Computed values

Formula, Space group, System, Method, Result, experiment
Sc5AlB2N8, No. 156, at 3 GPa, DFT (r2SCAN), calculated electronic band gap 2.11 eV, -
BaSiO3, No. 19, -2.4% biaxial strain in the (100) plane, DFT (r2SCAN), harmonic average of the effective mass of holes over crystal directions 7.613 m_0; E_strain 7.325 meV per atom; mean biaxial stress (tension positive) -2.844 GPa, -
C13H9BrN2O2Te, No. 14, -, rVV10, volume per atom 11.0 Å3/atom, -
NbCuCo, No. 194, -, HSE12, volume per atom 13.0 Å3/atom, -
KPtF3, No. 221, -, DFT (PBEsol), heat of formation -1.55 eV/atom, -
RuNi2Al3, No. 164, -, hybrid DFT (HSE06), density of electronic states g(E) within roughly 0.2 eV on either side of the Fermi level 0.351 states/eV per atom; elastic modulus C11 296.7 GPa; elastic modulus C12 159.3 GPa; elastic modulus C13 104.3 GPa; elastic modulus C33 358.2 GPa; elastic modulus C44 -28.22 GPa, -
Tl2O2ClBr, Pmm2, -, MACE-MPA-0+D3(BJ) (machine-learned potential), minimum optical phonon frequency ω_min at the Γ point (imaginary modes negative) 49.20 cm^-1, -
ZrV2C2, No. 71, -, MACE-MPA-0 (machine-learned potential), polycrystalline shear modulus in the Voigt-Reuss-Hill approximation 111.9 GPa; E_VRH 278.9 GPa; Poisson's ratio ν_H in the Hill approximation 0.246; polycrystalline P-wave velocity 7.516 km s⁻¹; polycrystalline shear wave velocity 4.363 km s⁻¹; Θ_D (elastic) 625.0 K, -
ordered CdS0.5Te0.5, No. 160, R3m order with 50% unlike pairs, DFT (PBEsol), ΔE relative to the R3m ordered structure (25% unlike pairs) 2.569 meV per atom, -
GaIn3AlN5, No. 160, -, r2SCAN+D3(BJ)-ATM, electron band mass 0.08 m_0, -
CaSO3, P21/c, -, GW (G0W0@PBEsol), calculated electronic band gap 7.38 eV, -
Sb2WO6, C2/m, -, DFT (PBEsol), volume per atom 13.7 Å3/atom, "Sb2WO6 (P-1): volume = 14.04 Å³/atom (295 K, diffraction)"
Co2AuSn, No. 123, +1% biaxial strain in the (100) plane, PBEsol+SOC, net spin moment 0.30 μB/atom, -
CaLaSe2, No. 123, -, DFT (r2SCAN), density of electronic states g(E) within roughly 0.2 eV on either side of the Fermi level 0.349 states/eV per atom; mean magnitude of the group velocity on the Fermi surface 6.983 10⁵ m/s, -
BaNiPb3, No. 107, -, DFT-LDA, heat of formation -0.37 eV/atom, -
Cr2W5, C2/m, +1.2% biaxial strain in the (010) plane, DFT (PBEsol), density of electronic states g(E) within roughly 0.2 eV on either side of the Fermi level 0.544 states/eV per atom; E_strain 7.189 meV per atom; mean biaxial stress (tension positive) 6.772 GPa, -